First-principles data

tetragonal yttrium oxychloride / SevenNet-l3i5+D3(BJ) (machine-learned potential) / atomic volume 16.8 Å³ per atom [experimental value: volume 16.75 Å³/atom (diffraction)]
Co2HfSi2 (space group No. 139) / GGA-PBE / atomic volume 13.5 Å³ per atom
CSi3 (space group No. 148) / PET-MAD-S 1.6 (machine-learned potential) / atomic volume 13.4 Å³ per atom
Ag5Cl3Br2 (space group No. 71) / GFN1-xTB (tight binding) / atomic volume 23.1 Å³ per atom
CoCuSi2 (space group No. 26) / GGA-PBE / atomic volume 12.7 Å³ per atom
SnPbSi2Ge4 (space group No. 8) / RPBE / atomic volume 27.7 Å³ per atom
In6As2PSb3 (space group No. 157) / PET-OMAD-S (machine-learned potential) / atomic volume 30.8 Å³ per atom
selenium (space group No. 221) / SevenNet-l3i5 (machine-learned potential) / atomic volume 22.6 Å³ per atom [experimental value: Se (P21/c): volume 29.25 Å³/atom (150 K, diffraction)]
BaSrHgBi2 (space group No. 46) / MACE-MPA-0 (machine-learned potential) / atomic volume 39.1 Å³ per atom
YLuO3 (space group No. 161) / DFT-LDA (remark: doubtful) / atomic volume 13.3 Å³ per atom
ferroelectric lithium niobate (space group No. 161) / GGA-PBE / atomic volume 10.9 Å³ per atom [experimental value: volume 10.61 Å³/atom (293 K, diffraction)]
GaBNP (space group No. 156) / PET-MAD-S 1.6 (machine-learned potential) / atomic volume 11.8 Å³ per atom
Zn3CdTe4 (space group No. 215) / bond-order (force field) / atomic volume 29.0 Å³ per atom
wurtzite InP (space group P63mc) / Vashishta (force field) / atomic volume 25.8 Å³ per atom [experimental value: InP (F-43m): volume 25.03 Å³/atom (diffraction)]
InAlN2 (space group P3m1) / GGA-PBE / atomic volume 13.3 Å³ per atom
HfSSe (space group No. 156) / PBE+D3(BJ) / atomic volume 22.9 Å³ per atom
Sn3Ge3Si2 (space group No. 42) / optB88-vdW / atomic volume 27.5 Å³ per atom
Ga3AlN2AsP (space group No. 8) / PET-OMat-S (machine-learned potential) / atomic volume 16.3 Å³ per atom
LaAu2 (space group P6/mmm) / r²SCAN / atomic volume 24.2 Å³ per atom
Cd4SeS3 (space group No. 215) / PBE+D3 / atomic volume 25.8 Å³ per atom
zinc-blende GaAs (space group F-43m) / PW91 / atomic volume 23.9 Å³ per atom [experimental value: volume 22.59 Å³/atom (diffraction)]
rock salt lead telluride (space group No. 225) / GGA-PBEsol / atomic volume 33.2 Å³ per atom [experimental value: volume 33.60 Å³/atom (diffraction)]
YScInN3 (space group P3m1) / GGA-PBE / atomic volume 13.1 Å³ per atom
Au2BrCl (space group No. 119) / DFT-LDA / atomic volume 24.3 Å³ per atom
Mg5ZnAl4N8 (space group No. 1) / r²SCAN / atomic volume 11.0 Å³ per atom
zinc blende cadmium selenide / r²SCAN / atomic volume 28.9 Å³ per atom [experimental value: CdSe (P63mc): volume 28.05 Å³/atom (diffraction)]
Cs2Y2Hg2SeS5 (space group No. 38) / MACE-MPA-0 (machine-learned potential) / atomic volume 30.7 Å³ per atom
RbNa3H4 (space group No. 221) / PET-MAD-S 1.6+D3(BJ) (machine-learned potential) / atomic volume 17.7 Å³ per atom
rock-salt YN (space group Fm-3m) / GGA-PBE / atomic volume 14.7 Å³ per atom [experimental value: volume 14.65 Å³/atom (diffraction)]
alpha-germanium / GGA-PBEsol / atomic volume 23.0 Å³ per atom [experimental value: volume 22.63 Å³/atom (diffraction)]
GeSi3C3Sn (space group Pmm2) / DFT-LDA / atomic volume 13.4 Å³ per atom
MgZnHg2Te4 (space group No. 82) / SevenNet-l3i5 (machine-learned potential) / atomic volume 34.4 Å³ per atom